With rev-vdW-DF2, we obtain for a free-standing 2D crystal of GeSb2Se2Te2 (biaxially strained in plane by +1.2%) an average distance from each atom to its closest neighbor of 2.884 Å, a distance between the outermost atomic planes of 10.72 Å, a shortest Se nearest-neighbour distance of 2.681 Å and a longest Se bond length in the first coordination shell of 2.841 Å.
Calculations on CMoN2Nb2 [P-6m2] with WC yield an electronic DOS in a window of about ±0.2 eV centered on the Fermi energy of 0.311 states/eV per atom.
With PET-MAD-S 1.6 (machine-learned potential), we obtain for RuPtNi2Si4 [Pm] (+1.5% uniaxial strain along [100]) a mean atomic volume of 13.2 Å^3/atom.
With PBE+D3(BJ), we obtain for S5SeSn2Ti [P3m1] (uniaxial strain ε = +0.75% along [0001]) a mean transverse normal strain of -0.060 %.
With PBE+D3(BJ), we obtain for Bi4Sb2Te9 [C2/m] (-1.5% uniaxial strain along [010]) a strain energy of 1.162 meV atom⁻¹ and a uniaxial stress σ (positive in tension) of -0.756 GPa.
Calculations on Al4As4BiIn2P [P3m1] (P = 1.5 GPa) with DFT (r2SCAN) yield a calculated band-gap energy of 0.00 eV.
Calculations on O3TiV [R3c] with DFT-LDA (remark: not the ground state) yield a formation energy per atom of -3.02 eV atom⁻¹.
Experiment gives unstrained Ag2O (Pn-3m) a highest zone-centre phonon of 540 cm⁻¹ (powder, 300 K, far-infrared absorption). With MACE-MPA-0+D3(BJ) (machine-learned potential), we obtain for cubic silver oxide [Pn-3m] (-0.8% isotropic strain within the (001) plane) (remark: without LO-TO splitting) a highest optical phonon frequency at Γ of 524 cm^-1.
In experiments on MnCr2S4 (Fd-3m), the net moment is 0.176 μB/atom (roughly, in a non-collinear structure of the Yafet–Kittel type, at 1.8 K, by SQUID magnetometry, on a single crystal). With DFT-LDA, we obtain for spinel manganese thiochromite [Fd-3m] (remark: not the ground state) a net spin moment of 1.57 Bohr magnetons per atom.
Calculations on 27R-SiC [R3m] (+4.5% uniaxial strain along [0001], other dimensions held) with MEAM (force field) yield a strain energy of 32.34 meV atom⁻¹ and a uniaxial stress σ (positive in tension) of 20.80 GPa.
With DFT (PBE), we obtain for MnMoP2 [P-3m1] a calculated band-gap energy of 0.00 eV.
Calculations on MgO2Zn [R-3m] (-2.4% biaxial (0001) strain at constant perpendicular cell length) with DFT (PBE) yield a strain energy of 15.24 meV atom⁻¹ and an average in-plane stress (σ_xx + σ_yy)/2 (tensile > 0) of -10.46 GPa.
With DFT (PBE), we obtain for CuNiRh [I4mm] (+1% isotropic strain within the (001) plane) (remark: doubtful) an average in-plane stress (σ_xx + σ_yy)/2 (tensile > 0) of 1.396 GPa.
Calculations on Al4AsPSb2 [P1] with PW91 (remark: doubtful) yield a directionally averaged hole effective mass (harmonic mean) of 0.368 m_e.
Calculations on MgSe2Zn [P3m1] with DFT (PBEsol) yield a mean atomic volume of 24.2 Å^3/atom.
Calculations on InAl2BN4 [P3m1] with DFT (PBEsol) yield a mean atomic volume of 10.5 Å^3/atom.
Calculations on Cu2LaSi2 [I4/mmm] (uniaxial strain ε = +1.5% along [110]) with DFT (r2SCAN) yield a mean atomic volume of 17.1 Å^3/atom.
Experimentally, GaAs (F-43m) has a band gap of 1.42 eV (300 K, bulk). Calculations on gallium arsenide with PBE0 yield a calculated band-gap energy of 1.45 eV.
Calculations on Co2Ni3Si10 [Immm] with GFN1-xTB (tight binding) yield a mean atomic volume of 14.3 Å^3/atom.
With BLYP, we obtain for W6CoPt [P4/mmm] (remark: doubtful) a mean atomic volume of 15.9 Å^3/atom.
With GFN1-xTB (tight binding), we obtain for GeSi2Sn [P-4m2] (+1% isotropic strain within the (001) plane) a lowest q = 0 optical phonon frequency ν_opt (minus sign if imaginary) of 44.58 cm^-1.
Measurements on LaTaO4 (Cmc21) find a volume of 13.63 Å³/atom (diffraction). Calculations on LaTaO4 [P-4m2] with DFT (PBE) yield a mean atomic volume of 12.8 Å^3/atom.
In experiments on ZnSe (F-43m), the band gap is 2.82 eV. Calculations on zinc-blende ZnSe [F-43m] with DFT-LDA yield a calculated minimum direct energy gap of 1.095 eV.
With DFT (r2SCAN), we obtain for LiFe2Ga3O8 [Pmna] a calculated lowest unoccupied minus highest occupied band energy on the Brillouin-zone sampling grid (can exceed the band gap, 0 if smaller than 0.1 eV) of 1.11 eV.